Computed values

Q: What does PBEsol give for the (112̄0) face of Pb₂CGe [R3m] (thickness t = 6.2 Å) (remark: doubtful: the cells may differ in a second way, such as a distortion that only some of them made, so their differences needn't come from the stated change)?
A: The vacuum work function is 3.51 eV.

Task: estimate the PBE result for neutral Se on the Pt site in a sheet of PtSe₂ (periodic cell with 36 atoms).
Answer: VBM depth below vacuum 5.34 eV

Task: estimate the PBEsol result for a substitutional O impurity at the Cl site (next to 1 Ag and 3 Li) in LiAgCl₂ [R3m] (sublattice concentration 1/14).
Answer: a 3.902 angstrom, cell parameter along the c axis 19.66 angstrom, mean dopant-site bond length (CN = 4) 1.901 angstrom and per-atom volume change ΔV/V0 -4.821 %

Q: What does PBE give for a substitutional Pb impurity at the Al site in Cu₂InAlO₄ [P3̄m1] (sublattice concentration 1/4)?
A: The a is 3.223 angstrom, the cell parameter along the c axis is 11.59 angstrom, the mean dopant-site bond length (CN = 6) is 2.329 angstrom and the per-atom volume change ΔV/V0 is 7.284 %.

Q: What does LDA give for PtAu [P6̄m2]?
A: The V/N is 15.8 Å^3/atom.

Task: estimate the r²SCAN+rVV10 result for the (0 0 1) face of Cr₂TiS₄ [C2/m] (thickness t = 5.3 Å).
Answer: net magnetization 0.85 Bohr magnetons per atom

Task: estimate the SevenNet-l3i5 (machine-learned potential) result for neutral interstitial Zr in B3 ZrC (32-atom supercell, C-rich conditions).
Answer: formation energy E_f 3.44 eV

Task: estimate the PBE+D3(BJ) result for SrAlInS₄ [Ama2] (remark: doubtful: it includes the strain energy of another functional's geometry).
Answer: energy of mixing ΔE_mix (reference states: SrIn₂S₄ and SrAl₂S₄, both in space group Cccm) 6.282 meV/atom

Task: estimate the r2SCAN result for the (1 0 0) face of CdSb [Pbca] (thickness t = 12.8 Å).
Answer: electron affinity (EA) 4.00 eV

Task: estimate the LDA result for the (1 0 0) face of TiAg [P4/nmm] (thickness t = 5.7 Å).
Answer: average nearest-neighbor distance ⟨dNN⟩ 2.679 angstrom, z_max − z_min of the slab's atomic positions 4.200 angstrom and min. internuclear distance 2.596 angstrom

Q: What does LDA give for the (0 1 0) face of VW [Cmmm] (thickness t = 11.0 Å) (remark: doubtful: it includes the strain energy of another functional's geometry)?
A: The E_surf is 3.27 J m⁻².

Task: estimate the LAK result for BaCd [Pm3̄m].
Answer: DOS near EF (about ±0.4 eV) 0.867 states/eV per atom

As measured, Sb2O5 (phase not stated) has a band gap of 3.0 eV (anodic passive film on the metal).
Task: estimate the PBE result for Sb₂O₅ [C2/c].
Answer: theoretical maximum bandgap in the neighbourhood of the Fermi energy 0.484 eV and theoretical energy separation between the highest filled and lowest empty states 0.484 eV

Q: What does SevenNet-0 (machine-learned potential) give for PdNiSi₂ [Pmn2₁] (remark: doubtful: it relaxed to a cell whose proportions differ from the given one's by over 8%)?
A: The bulk modulus is 150 GPa.

Task: estimate the PBEsol result for Si₂C [Fd3̄m].
Answer: a 8.061 angstrom, density 3.458 g/cm3, average nearest-neighbor distance ⟨dNN⟩ 2.037 angstrom and min. internuclear distance 2.037 angstrom

Task: estimate the PBE+D3 result for the (112̄0) face of GaAlN₂ [P3m1] (thickness t = 9.4 Å).
Answer: VBM depth below vacuum 5.80 eV

Task: estimate the PBE result for the (1 0 0) face of Ga₃As₂Sb [Imm2] (thickness t = 6.2 Å).
Answer: electron affinity (EA) 4.58 eV

Task: estimate the PBEsol result for neutral interstitial As in B₂AlAsSb₂ [P3m1] (periodic cell with 24 atoms).
Answer: displacement d_max of the most displaced host atom 1.553 angstrom

Task: estimate the PBE result for the (0 1 0) face of HfTiSi₄ [Amm2] (thickness t = 3.6 Å).
Answer: vacuum work function 4.54 eV

Q: What does PBE give for a substitutional Te impurity at the Sb site (next to 4 In) in In₄AlN₂Sb₃ [Cm] (sublattice concentration 1/9)?
A: The a is 7.193 angstrom, the lattice constant b is 4.154 angstrom, the cell parameter along the c axis is 17.88 angstrom, the mean dopant-site bond length (CN = 4) is 2.893 angstrom and the per-atom volume change ΔV/V0 is 0.821 %.

Q: What does PBEsol give for In₂Al₂P₃As [P1] (at a (001) biaxial strain of +0.5%, indices referred to the ordered structure's axes)?
A: The a is 4.070 angstrom, the lattice constant b is 6.975 angstrom and the cell parameter along the c axis is 7.019 angstrom.

Task: estimate the revPBE+D3(BJ) result for a substitutional Hg impurity at the Ga site in GaAlAsSb [Pmm2] (sublattice concentration 1/8).
Answer: theoretical energy separation between the highest filled and lowest empty states 0.000 eV

Task: estimate the AM05 result for the (110) surface of quaternary Heusler VFeCoAl [F-43m] (4.0 Å film).
Answer: DOS near EF (about ±0.2 eV) 0.872 states/eV per atom and largest single-site spin moment (m_max) 0.011 Bohr magnetons

Task: estimate the PBE result for a substitutional Si impurity at the Ga site (next to 1 In and 3 Se) in In₂Ga₂SSe₃ [P3m1] (+1% biaxial strain in the (0001) plane (indexed on the ordered cell), 1 in 8).
Answer: theoretical energy separation between the highest filled and lowest empty states 0.000 eV

Task: estimate the r2SCAN result for marcasite-type RuSb₂.
Answer: theoretical energy separation between the highest filled and lowest empty states 0.178 eV

Q: What does PBE give for Si₂CGe [P3m1]?
A: The DOS near EF (about ±0.4 eV) is 0.218 states/eV per atom.

Task: estimate the PBEsol result for Hf₃Ge₃N₄O₆ [Amm2].
Answer: CBM effective mass 0.32 m_0

Task: estimate the PBE result for the (0 0 1) face of C49-TiSi₂ (thickness t = 5.4 Å).
Answer: DOS near EF (about ±0.2 eV) 0.516 states/eV per atom

Q: What does rev-vdW-DF2 give for a neutral As vacancy in Ge₂As₂Te₅ [P3̄m1] (periodic cell with 36 atoms)?
A: The theoretical maximum bandgap in the neighbourhood of the Fermi energy is 0.361 eV and the theoretical energy separation between the highest filled and lowest empty states is 0.000 eV.

Experiment gives bulk CoGe (P213) a band gap of 0 eV (metallic, no gap).
Q: What does r2SCAN give for the (1 0 0) face of monoclinic CoGe (thickness t = 16.9 Å)?
A: The theoretical bandgap is 0.00 eV.

Q: What does PBEsol give for LaAs₃O₉ [C222₁]?
A: The a is 9.036 angstrom, the lattice constant b is 11.74 angstrom and the cell parameter along the c axis is 7.671 angstrom.

Q: What does PBE give for Cu₅ZnS₄Te₂ [P3m1]?
A: The DOS near EF (about ±0.4 eV) is 0.426 states/eV per atom.